We ran DD-r2SCANH on Ge2N2O (No. 36) ([100]–[010] shear strain: +2.25%) and found that its calculated direct gap Eg,dir is 5.596 eV.

When hcp argon is calculated with WC, the calculated direct gap Eg,dir is 8.790 eV. In the lab, Ar (Fm-3m) shows a band gap of 14.15 eV.

We ran evGW0@r2SCAN on B2SbAs (No. 8) (uniaxial strain ∥ [100]: +3%, transverse dimensions constant) and found that its calculated direct gap Eg,dir is 1.169 eV.

When LiNbO3-type ZnTiO3 (R3c) is calculated with vdW-DF, the calculated direct gap Eg,dir is 3.060 eV. Experimentally, ZnTiO3 (R-3) has a band gap of 3.1 eV.